Task: estimate the DFT-HSE06 result for KTP-type thallium titanyl phosphate.
Answer: ΔH_f -2.5 eV per atom

Task: estimate the BLYP result for orthorhombic molybdic anhydride (remark: it relaxed far from the starting structure; without LO-TO splitting).
Answer: highest-frequency Γ mode without LO–TO splitting 1003 cm⁻¹
In the lab, it shows a highest zone-centre phonon of 995 cm⁻¹ (α, orthorhombic, powder, Raman-active modes only, Raman scattering).

Task: estimate the revPBE result for zincblende copper monochloride.
Answer: c33 48.7 GPa, c44 16.6 GPa and c66 16.6 GPa
In experiments on it, the C44 is 14.5 GPa (sphalerite, 300 K).

Q: What does an optimally tuned hybrid with spin-orbit coupling give for rock-salt CaTe (space group Fm-3m) (on the r2SCAN+rVV10 structure)?
A: The calculated minimum direct band gap is 3.95 eV.

Q: What does DFT-HSE06 give for PbO (plumbous oxide) (space group P4/nmm, No. 129)?
A: The calculated minimum direct band gap is 2.82 eV.
As measured, PbO (P4/nmm) has a smallest direct gap of 2.84 eV (300 K, optical absorption).

Q: What does DFT-HSE06 give for alpha-TeO2 (space group P41212) (on the r2SCAN structure)?
A: The calculated minimum direct band gap is 4.22 eV.
Experiment gives it a smallest direct gap of 3.79 eV (alpha-TeO2 (paratellurite), powder, diffuse reflectance spectroscopy).

Q: What does rVV10 give for C-type yttrium sesquioxide?
A: The c33 is 209 GPa, the c44 is 73.4 GPa and the c66 is 73.4 GPa.
Experimentally, it has a C44 of 74.6 GPa (single crystal, 295 K, Brillouin spectroscopy).

Q: What does revPBE, Reuss's bound, as under hydrostatic pressure give for FeSiO3 (iron(II) metasilicate) (space group Pbca, No. 61)?
A: The bulk modulus is 82 GPa.
In the lab, FeSiO3 (Pbca) shows a bulk modulus of 101 GPa (ferrosilite (orthopyroxene)).

Task: estimate the r²SCAN+D3 result for akimotoite (magnesium metasilicate).
Answer: unit-cell edge length a 4.717 Å and c-axis length 13.500 Å
When it is measured, a = 4.72, c = 13.52 Å (ilmenite).

Task: estimate the HSE06+D3 result for dimorphite (As4S3) (space group Pnma).
Answer: isotropic shear modulus 8.35 GPa, polycrystalline Young's modulus E 20.7 GPa, ν_iso 0.242, c11 24.1 GPa, c12 9.2 GPa and c13 8.4 GPa

Task: estimate the r²SCANh result for MnPS3 (space group C2/m) (on the r2SCAN+rVV10 structure).
Answer: calculated minimum direct band gap 2.85 eV
Experimentally, it has an optical gap of 3.0 eV (monoclinic).

Q: What does revPBE give for rutile CrO2 (space group P42/mnm)?
A: The atomic volume is 10 Å³/atom.
When CrO2 (P42/mnm) is measured, the volume is 9.50 Å³/atom (diffraction).

Q: What does r²SCAN+rVV10 give for AlTi4N3 (space group P6_3/mmc, No. 194)?
A: The unit-cell edge length a is 2.974 Å and the c-axis length is 23.366 Å.
Experimentally, it has a = 2.99, c = 23.37 Å.

Q: What does PBE0 give for hexagonal lithium iodate?
A: The ΔH_f is -0.9 eV per atom.
When LiIO3 (P63) is measured, the formation enthalpy is -120.31 kcal/mol (298 K).

Task: estimate the DFT-HSE06 result for NaSmP2S6 (space group P2_1/c, No. 14) (remark: 4f levels left out).
Answer: calculated bandgap energy 3.9 eV

Task: estimate the RPBE result for NaCl-type sodium iodide.
Answer: ΔH_f -1.3 eV per atom
Measurements on NaI (Fm-3m) find a formation enthalpy of -287.9 kJ/mol (298 K, thermochemical table).